Calculated properties

orthorhombic ZnDyCsTe3 (space group Cmcm, orthorhombic) was studied in vdW-DF-cx, where its a equals 4.346 Å, its b lattice parameter equals 16.693 Å and its unit-cell parameter c equals 11.525 Å. Measurements on it find a = 4.384, b = 16.709, c = 11.619 Å (153 K, diffraction, on the paper's own axes).
nickelphosphide (trinickel phosphide) was studied in LDA, where its isotropic shear modulus equals 67.5 GPa, its isotropic Young's modulus equals 186 GPa, its Poisson coefficient ν in the isotropic approximation equals 0.376, its elastic stiffness coefficient c11 equals 318 GPa, its elastic stiffness coefficient c12 equals 220 GPa and its elastic stiffness coefficient c13 equals 207 GPa.
monoclinic LaPO4 (lanthanum phosphate) (space group P2_1/c, monoclinic) was studied in LAK, where its volume per atom equals 13.1 Å^3/atom. Measurements on it find a volume of 12.79 Å³/atom (diffraction).
orthorhombic Cd2SiO4 (cadmium orthosilicate) (space group Fddd, orthorhombic) was studied in PBE0, where its B0 equals 124 GPa. Measurements on it find a bulk modulus of 119.5 GPa (by diffraction, on a single crystal).
Within vdW-DF3-opt2, tetragonal ZnBr2 (zinc bromide) (space group I4_1/acd, tetragonal) is found to have a volume per atom of 28.5 Å^3/atom. Experiment gives ZnBr2 (I41/acd) a volume of 29.42 Å³/atom (diffraction).
orthorhombic barium iodide was studied in HSE06, corrected for spin-orbit coupling, where its ΔEf equals -2.00 eV/atom. Experiment gives BaI2 (Pnma) a formation enthalpy of -602 kJ/mol, or -2.08 eV/atom (298 K).
B2 NiAl (space group Pm-3m) was studied in r2SCAN, where its a equals 2.860 Å. Experiment gives it a = 2.881 Å (B2).
tetragonal ZnNd2BaO5 (space group I4/mcm, tetragonal) was studied in HSE06+D3, where its volume per atom equals 14.2 Å^3/atom. Measurements on it find a volume of 14.72 Å³/atom (diffraction).
Within MS2, Ba2ZnV2O8 (space group P21/c) is found to have a calculated smallest direct band-gap energy Eg,dir of 3.82 eV.
Within r²SCANh, cubic C (carbon) (space group Fd-3m, cubic) is found to have a B0 of 462 GPa. In the lab, it shows a bulk modulus of 442 GPa (diamond, ultrasonic measurement).
cubic SnMnCo2 (space group Fm-3m, cubic) was studied in rev-vdW-DF2, where its net magnetization equals 1.26 Bohr magnetons per atom. Measurements on SnMnCo2 (Fm-3m) find a saturation moment per atom of 1.24 μB (low temperature compared to Tc, SQUID magnetometry).
Within HSEsol, triclinic silver dimolybdate is found to have a volume per atom of 13.2 Å^3/atom. In the lab, Ag2Mo2O7 (P-1) shows a volume of 13.36 Å³/atom (diffraction).